## 3C-Ag, (110) biaxial strain, ε = +0.75%
PBEsol results
volume: 16.8 Å³/atom
observed: unstrained Ag (Fm-3m): volume = 17.05 Å³/atom (293 K, diffraction)